Calculated properties

WSeS [P-6m2], Sb-for-S substitution (Sb$_{\mathrm{S}}$) (site 1 of 2), 1 in 12
functional: r2SCAN
remark: doubtful: it includes the strain energy of another functional's geometry
substitutional energy: 2.8 eV

NbTiCN(110) surface [P4/mmm], 6.6 Å film
functional: PBE
average nearest-neighbor distance: 2.119 Å
slab thickness between the outermost nuclei: 4.637 Å
closest atom–atom distance: 2.026 Å

In$_{2}$CdSe$_{4}$(101) surface [I-42m], 10.4 Å film
functional: PBEsol
average nearest-neighbor distance: 2.541 Å
slab thickness between the outermost nuclei: 9.448 Å
closest atom–atom distance: 2.467 Å

MoGeSi(010) surface [P2$_{1}$/m], 6.8 Å film
functional: PBE
density of electronic states g(E) within roughly 0.2 eV on either side of the Fermi level: 0.374 states/eV per atom

hafnon (HfSiO$_{4}$)
functional: PBE0
calculated bandgap: 8.0 eV
observed: HfSiO4 (amorphous): band gap 6.0 eV

Al$_{2}$Co [I4/mmm]
functional: r2SCAN
formation energy from the elements: -0.4 eV atom⁻¹

ordered LiMg$_{0.5}$Hg$_{0.5}$ [P4/mmm]
functional: MACE-MPA-0 (machine-learned potential)
G$_{Hill}$: 13.90 GPa
Young's modulus (Voigt–Reuss–Hill average): 36.06 GPa
isotropic Poisson ratio (VRH): 0.297
longitudinal acoustic velocity (polycrystalline average): 3.015 km/s
transverse sound velocity v$_{t}$ of the polycrystalline aggregate: 1.620 km/s
elastic Debye temperature θ$_{D}$: 202.8 K

ordered Hf$_{0.5}$Zr$_{0.5}$WN$_{2}$O$_{2}$ [P1]
functional: LDA
remark: doubtful: it includes the strain energy of another functional's geometry
formation energy from the elements: -2.1 eV atom⁻¹

ordered MoS$_{1.5}$Se$_{0.5}$ [P2$_{1}$/m]
functional: PET-OMat-S+D3(BJ) (machine-learned potential)
cell volume per atom: 18 Å³/atom

AuAg, film, in (101) orientation,, about 10 Å thick ({111} on the underlying cubic axes), with Fe for the outermost Ag
functional: PBE
work function: 4.8 eV

CaSrSi(010) surface [Pnma], 9.8 Å film
functional: PBE
calculated bandgap: 0.3 eV

t-Te(0001) surface, 9.9 Å film
functional: PBEsol
work function: 4.4 eV
observed: Te (trigonal, P3121): work function 4.69 eV (ceramic, ultraviolet photoelectron spectroscopy)

ordered Hf$_{0.5}$Ti$_{0.5}$S$_{2}$ [P-3m1]
functional: HSE06
calculated maximum bandgap in the neighbourhood of the Fermi energy: 0.853 eV
calculated E$_{LUMO}$ − E$_{HOMO}$: 0.853 eV

ZrBaPCl, 2D slab
functional: HSE06
calculated bandgap: 0.7 eV

TeSe [P4/mmm]
functional: PBE
remark: doubtful: it includes the strain energy of another functional's geometry
mixing energy relative to Te and Se in the Pm-3m structure: -8.020 meV atom⁻¹

ordered TiCoSb$_{0.5}$As$_{0.5}$ [P-4m2]
functional: PBE
calculated bandgap: 1.1 eV